CuPt-ordered GaInSb<sub>2</sub> by HSE06 (remark: doubtful: it includes the strain energy of another functional's geometry) => energy relative to the P-4m2 order 6.790 meV/atom
wurtzite GaSb (P63mc), -1% biaxial strain in the (10-10) plane by AM05 (remark: doubtful: the gap is so narrow that the bands may be crossed or inverted) => calculated smallest direct gap 0.027 eV; vs measured: GaSb (P63mc): band gap = 0.84 eV (nanostructure, monochromated valence EELS onset)
Ni<sub>9</sub>PtFe<sub>2</sub> (P4/mmm), (100) biaxial strain, ε = +4.5% by PBEsol => net magnetic moment 0.94 μB/atom
HgZnSeTe (Pmm2), (100) biaxial strain, ε = -0.5% by PBE => lowest optical phonon at the zone centre (negative if imaginary) 33.76 cm⁻¹
Al<sub>2</sub>BiLaO<sub>6</sub> (P4/mmm) by SevenNet-l3i5+D3(BJ) (machine-learned potential) => shear modulus (Hill average) 114.4 GPa, Young's modulus (Hill average) 290.8 GPa, elastic constant C11 313.9 GPa, elastic constant C12 164.6 GPa, elastic constant C13 153.1 GPa, elastic constant C33 340.3 GPa
Sc<sub>4</sub>O<sub>4</sub>TeSe (Cmmm) by r2SCAN (remark: doubtful) => mean electron effective mass 2.11 m_e
Ti<sub>2</sub>TaC<sub>2</sub>Si (P-6m2) by r2SCAN => density of states within about 0.4 eV of the Fermi level 0.354 states/eV per atom
Ti2TaCo6Al3 (Pmm2), +1% biaxial strain in the (001) plane by optB86b-vdW => density of states within about 0.4 eV of the Fermi level 0.757 states/eV per atom, spin polarisation near the Fermi level 0.05 %, largest spin moment on one atom 0.223 μB
Ni<sub>4</sub>GdSi<sub>2</sub> (P4<sub>2</sub>/mnm) by PBE+U => lattice constant a 7.241 Å, lattice constant c 3.641 Å
Ga<sub>2</sub>Th (I4<sub>1</sub>/amd), (001) biaxial strain, ε = +1.6% by AM05 => volume 22.0 Å³/atom; vs measured: unstrained Ga2Th (I41/amd): volume = 22.10 Å³/atom (diffraction)
Mo<sub>2</sub>WRu (Fm-3m), lattice fixed to that of NbWMo<sub>2</sub> by rSCAN => density of states within about 0.2 eV of the Fermi level 1.333 states/eV per atom, mean Fermi velocity 3.603 10⁵ m/s
Al3As2Sb (P3m1) by LDA => bulk modulus 67 GPa